## NaCl-type InAs, -1.5% uniaxial strain parallel to [110]
HSE results
volume: 22.7 Å³ per atom
experiment: unstrained InAs (F-43m): volume 27.79 Å³/atom (diffraction)

## Pb2HfSnO6 [No. 44], constrained to the Pb2HfTiO6 lattice
r²SCAN results
lowest optical phonon at the zone centre (negative if imaginary): -53.21 cm⁻¹
mean electronic relative permittivity: 5.315
long-wavelength refractive index (mean over directions): 2.305

## HfTiZnGa [No. 119]
HSE results
calculated band gap: 0.00 eV

## InGa3TiSb5 [No. 160]
PET-OMat-S (machine-learned potential) results
volume: 31.8 Å³ per atom

## Ru5Ni [No. 187]
r²SCAN results
lattice constant a: 2.689 Å
lattice constant c: 12.55 Å
density: 11.92 g/cm³
mean distance to the nearest neighbour: 2.589 Å
shortest distance from Ni to its first shell of neighbours: 2.559 Å
longest distance from Ni to its first shell of neighbours: 2.689 Å

## Rb2Cu2HfS4 [No. 21], -1.5% uniaxial strain parallel to [001]
PET-MAD-S 1.6 (machine-learned potential) results
volume: 24.0 Å³ per atom

## LaNi [No. 63]
GGA-PBEsol results
density: 7.574 g/cm³
mean distance to the nearest neighbour: 2.801 Å
lattice constant a: 3.787 Å
lattice constant b: 10.68 Å
lattice constant c: 4.284 Å
mean distance from the La site to its 7 nearest neighbours: 2.955 Å
experiment: a = 3.907, b = 10.81, c = 4.396 Å (on the paper's own axes)

## α-ThSi2-type LaGe2 [No. 141], +1% uniaxial strain parallel to [001]
HSE results
lowest optical phonon at the zone centre (negative if imaginary): 61.32 cm⁻¹